With PBE0, we obtain for delafossite copper indium oxide (R-3m) a formation energy per atom of -1.24 eV/atom.

Calculations on β-potassium chromate(VI) with vdW-DF2 yield a volume of 17.5 Å³/atom. In experiments on it, the volume is 16.84 Å³/atom (diffraction).

Calculations on karrooite (MgTi2O5) (Cmcm) with optB86b-vdW yield an elastic tensor component C33 of 252 GPa, an elastic tensor component C44 of 77.5 GPa and an elastic tensor component C66 of 51.2 GPa.

With RPBE, we obtain for BaFe2Se3 (Pnma) a volume of 27.2 Å³/atom. As measured, BaFe2Se3 (Pnma) has a volume of 25.21 Å³/atom (300 K, diffraction).

Calculations on rock-salt LaTe (Fm-3m) with revTPSS yield an a of 6.444 Å. Experiment gives it a = 6.41 Å (rock-salt).

Calculations on orthorhombic copper metagermanate (on the r2SCAN+D4 structure) with DFT-HSE06 (remark: on the structure from r²SCAN+D4) yield a high-frequency dielectric constant of 3.47. As measured, it has an electronic permittivity of 3 (along y, axis labelled y in source).

Calculations on γ′-tetrairon mononitride with MACE-MPA-0 (a learned potential that was trained on PBE), at its own relaxed structure and not DFT's yield a volume of 10.8 Å³/atom. In the lab, Fe4N (P-43m) shows a volume of 10.89 Å³/atom (diffraction).

With revPBE, we obtain for silver(I) molybdate (Fd-3m) an a of 9.579 Å. In experiments on it, a = 9.318 Å (298 K, diffraction).

With LAK, we obtain for TlTaS3 (Pnma) a formation energy per atom of -1.01 eV/atom.

With OFR2, we obtain for wittichenite (BiCu3S3) a formation energy per atom of -0.24 eV/atom. Measurements on it find a formation enthalpy of -209.9 kJ/mol (298 K, EMF).

With HISS, we obtain for holmium mononitride (Fm-3m) (on the r2SCAN structure) (remark: 4f levels left out) a theoretical lowest direct bandgap of 1.90 eV. Experimentally, HoN (Fm-3m) has a smallest direct gap of 1.48 eV (film, optical spectroscopy).

With HSE06+D3, we obtain for sodium iodide (Fm-3m) a TO phonon frequency at Γ of 138 1/cm. Measurements on it find a zone-centre TO phonon of 117 cm⁻¹ (infrared reflectivity oscillator fit).

Calculations on 3C-carborundum (F-43m) with LAK yield a volume of 10.4 Å³/atom. In the lab, it shows a volume of 10.35 Å³/atom (diffraction).

With r2SCAN0, we obtain for Bi2O2Se (I4/mmm) a high-frequency dielectric constant of 9.51. When it is measured, the electronic permittivity is 13.3 (single crystal, in the basal plane, infrared reflectivity fit).

Calculations on Na2IrO3 (C2/m) with optB86b-vdW yield a spin moment per Ir atom of 0.45 μ_B. In the lab, it shows an ordered moment of 0.22 μB (single crystal, for Ir, single-crystal neutron diffraction).

Calculations on pyrite-type osmium(IV) sulfide (Pa-3) with HSE06+D3 yield a theoretical energy gap of 1.06 eV. Measurements on it find an optical gap of 2.0 eV (300 K, direct).

Calculations on rock-salt europium(II) selenide (Fm-3m) with DFT-PBEsol (remark: the same as without the splitting, since it is a metal in PBEsol) yield a highest Γ-point phonon frequency including LO-TO splitting of 150 1/cm. In experiments on it, the zone-centre LO phonon is 182 cm⁻¹ (face centered cubic).

With PBE0, we obtain for yttrium disilicide (P6/mmm) a volume of 18.8 Å³/atom. Experimentally, YSi2 (P6/mmm) has a volume of 17.71 Å³/atom (diffraction).

With B3LYP, we obtain for strontium diazide (Fddd) an a of 6.168 Å, a lattice parameter b of 11.643 Å and a unit cell dimension c of 12.217 Å. Measurements on Sr(N3)2 (Fddd) find a = 6.12, b = 11.546, c = 11.826 Å (single crystal, single-crystal X-ray diffraction, on the paper's own axes).

With vdW-DF-cx, we obtain for barium orthovanadate (R-3m) a volume of 15.6 Å³/atom. In the lab, it shows a volume of 15.88 Å³/atom (diffraction).

Calculations on chalcopyrite zinc tin diphosphide (on the r2SCAN+D4 structure) with DFT-r2SCAN yield a high-frequency dielectric constant of 10.5. Experimentally, it has an electronic permittivity of 8.08 (chalcopyrite, 300 K).

With r2SCAN, corrected for spin-orbit coupling, we obtain for lead difluoride (Fm-3m) a formation energy per atom of -2.43 eV/atom. Experimentally, it has a formation enthalpy of -676.13 kJ/mol (beta).

Calculations on C15 HfZn2 with DFT (LDA) yield a formation energy per atom of -0.26 eV/atom.

With HSEsol, we obtain for tetragonal KO2 (I4/mmm) a volume of 16.7 Å³/atom. As measured, KO2 (I4/mmm) has a volume of 18.16 Å³/atom (diffraction).